Computed values

* PtSiS (space group Pca21), at 600 K: DFT (r2SCAN) frequency below which heat is carried (50%) 78 cm-1, frequency below which heat is carried (90%) 114 cm-1
* rhombohedral ClOY, 300 K: r2SCAN+rVV10 frequency below which heat is carried in 100 nm grains (50%) 98 cm-1, frequency below which heat is carried in 100 nm grains (90%) 179 cm-1
* Sr3ZnNb2O9 (space group P-3m1), electrons: r2SCAN+SOC Seebeck coefficient at 900 K (doping 1e+18 per cm³) -748 μV/K, Seebeck coefficient at 900 K (doping 1e+19 per cm³) -550 μV/K, Seebeck coefficient at 900 K (doping 1e+20 per cm³) -358 μV/K, Seebeck coefficient at 900 K (doping 1e+21 per cm³) -191 μV/K
* CSi3 (space group No. 115): DFT (r2SCAN) mean linear thermal expansion (1000 K) 4.9 ppm/K, mean linear thermal expansion (1300 K) 4.9 ppm/K
* Ag3Pt (space group No. 221): DFT (r2SCAN) resistivity rise at 300 K 0.35 % per K, resistivity at 77 K 0.49 μΩ cm, resistivity of 8nm wire along best of three axes at 300 K 17 μΩ cm, current weighted mean free path at 300 K 43 nm, Drude lifetime at 300 K 37 fs, electronic thermal conductivity by Wiedemann Franz at 300 K 280 W/(m K)
* LaO3V (space group No. 14): PBEsol+U electronic permittivity 7.00, ionic permittivity 17.9, refractive index 2.65, birefringence 0.299, reflectance below the gap 0.204, electronic polarisability 9.48 Å³ per formula unit
* Ce2O3 (space group No. 164): r2SCAN+U (remark: without LO-TO splitting) highest zone-center phonon frequency 434 cm-1; vs measured: highest zone-centre phonon 409 cm⁻¹ (powder, Raman spectroscopy)
* CsMnO4 (space group Pnma), holes: HSE06+SOC (remark: The holes are so heavy that they may hop rather than move in bands, which the calculation assumes) Seebeck coefficient at 300 K (doping 1e+18 per cm³) 811 μV/K, Seebeck coefficient at 300 K (doping 1e+19 per cm³) 613 μV/K, Seebeck coefficient at 300 K (doping 1e+20 per cm³) 415 μV/K, Seebeck coefficient at 300 K (doping 1e+21 per cm³) 221 μV/K
* AgAsCa (space group No. 189), electrons: r2SCAN+SOC (remark: The undoped crystal's own electrons and holes change the coefficient by 10 μV/K or more up to 10¹⁸ per cm³ at 300 K, up to 10¹⁹ at 600 K and up to 10¹⁹ at 900 K, and the second set's often at heavier doping and lower temperature too. Those values, of which some even have their sign reversed, hang on the gap, and on giving electrons and holes the same relaxation time. r2SCAN usually makes a gap too narrow. HSE06 gives these bands a gap of 0.07 eV) highest power factor over relaxation time (300 K) 2.5 ×10¹⁰ W/(m K² s), highest power factor over relaxation time (600 K) 9.0 ×10¹⁰ W/(m K² s), highest power factor over relaxation time (900 K) 18 ×10¹⁰ W/(m K² s)
* SeSn (space group No. 87), 300 K: r2SCAN+rVV10 frequency below which heat is carried in 100 nm grains (50%) 31 cm-1, frequency below which heat is carried in 100 nm grains (90%) 127 cm-1
* H6Li2O6Pt (space group No. 147), electrons: r2SCAN+SOC Seebeck coefficient at 600 K (doping 1e+18 per cm³) -754 μV/K, Seebeck coefficient at 600 K (doping 1e+19 per cm³) -555 μV/K, Seebeck coefficient at 600 K (doping 1e+20 per cm³) -358 μV/K, Seebeck coefficient at 600 K (doping 1e+21 per cm³) -172 μV/K
* AsCaO6Sb (space group No. 163), 300 K: DFT (r2SCAN) median speed (heat carriers along the worst direction) 1.9 km/s, median lifetime (heat carriers along the worst direction) 15 ps